Simulation summary

Tl2Cu2GeTe4(110) slab (space group Fmm2), d_slab = 4.1 Å by HSE06 => average nearest-neighbour interatomic distance 2.653 Å, slab thickness between the outermost nuclei 3.256 Å, minimum nearest-neighbour distance 2.484 Å
AuAl (space group I4/mcm) by PBEsol+D3(BJ) => density of electronic states g(E) within roughly 0.2 eV on either side of the Fermi level 0.292 states/eV per atom
Pt4ZnAl3 (space group I4/mmm), (100) surface, 8.0 Å film by r2SCAN => work function 4.74 eV
Ta3W2Mo(11-20) slab (space group P3m1), d_slab = 9.1 Å by r2SCAN (remark: doubtful) => density of electronic states g(E) within roughly 0.2 eV on either side of the Fermi level 0.758 states/eV per atom
ZnGe2O5 (space group C2/c) by rigid-ion Morse (force field) => Debye temperature from elastic constants 519.2 K
MoRh2Zn(110) slab (space group P4/mmm), d_slab = 5.9 Å by TM (remark: doubtful: it includes the strain energy of another functional's geometry) => surface energy σ 2.88 J m-2
ScHf2Si2(100) slab (space group P4/mbm), d_slab = 10.5 Å by r2SCAN+SOC => density of electronic states g(E) within roughly 0.2 eV on either side of the Fermi level 0.922 states/eV per atom
MgRh2Ni (space group I-4m2), neutral Mg_Rh (site 1 of 2), 32-atom supercell, referenced to the pure elements by MACE-MPA-0 (machine-learned potential) => E_form -0.24 eV
MgTiPtPd (space group F-43m), neutral Pt-on-Mg antisite, 32-atom cell, from the pure elements by PET-OMat-S (machine-learned potential) => E_form 0.45 eV
Nb3Co2RuSi3 (space group Amm2) by mBEEF (remark: doubtful: it includes the strain energy of another functional's geometry) => ΔH_f -0.59 eV atom⁻¹
TiVO4, thin film exposing the (010) face, film thickness ca. 8 Å, Miller indices {100} referred to the underlying tetragonal lattice by HSE03 => highest spin moment of any atom 0.830 Bohr magnetons
In4Al2NP5 (space group Pm), neutral Al_P (site 1 of 5), 24-atom supercell, referenced to the pure elements by PET-OMat-S (machine-learned potential) => E_form 3.30 eV
La2Zr2O7 pyrochlore, Sb_Zr, 1 of 8 replaced by HSE06 => calculated largest eigenvalue gap in the neighborhood of the Fermi level 3.451 eV, calculated HOMO-LUMO gap 1.004 eV, total spin magnetic moment of the cell 1 Bohr magnetons, highest spin moment of any atom 0.219 Bohr magnetons
Pt7NiSi8 (space group Pm), Au_Pt (site 7 of 7), 1 of 14 replaced by r2SCAN => substitution energy 2.03 eV
HfTaNb (space group P3m1) by r2SCAN => density of electronic states g(E) within roughly 0.4 eV on either side of the Fermi level 1.223 states/eV per atom
Bi5SbSe2Te7 (space group Cm), two-dimensional crystal, 1-layer slab by HSE06+D3 => calculated direct band gap 1.459 eV
ordered Ga0.5Al0.5As(11-20) slab (space group P-3m1), d_slab = 5.6 Å by HSE06 (remark: doubtful: it includes the strain energy of another functional's geometry) => surface energy σ 0.59 J m-2
PdSiGe2P2 (space group P1) by HISS (remark: doubtful) => calculated electronic band gap 0.26 eV
PtBiSe(001) slab (space group P213), d_slab = 6.4 Å by HISS => calculated electronic band gap 0.72 eV [measured: bulk PtBiSe (pyrite type): band gap = 0 eV (a metal, no gap)]
Cs2KIrH6 (space group Fm-3m) by HSE06 => ΔH_f -0.41 eV atom⁻¹
Y3Ru2Ge4(010) slab (space group C2/m), d_slab = 6.4 Å by r2SCAN => work function 3.92 eV
Pd3Ni7 (space group P-6m2), Ag_Ni (site 2 of 4), doped with 4.76% silver by PBEsol => a-axis length 2.594 Å, cell length c 20.73 Å, average distance from the dopant site to its 12 nearest neighbors 2.583 Å, relative change in volume per atom 1.692 %
Mg2InY3Zn3 (space group Amm2) by PET-OMAD-S (machine-learned potential) => ΔH_f -0.38 eV atom⁻¹
Pb2SeTe (space group C2/m) by HSE06 (remark: doubtful: the cells may differ in a second way, such as a distortion that only some of them made, so their differences needn't come from the stated change) => calculated largest eigenvalue gap in the neighborhood of the Fermi level 0.992 eV [measured: PbSe0.5Te0.5 (alloy, Fm-3m): band gap = 0.3 eV (300 K, optical gap)]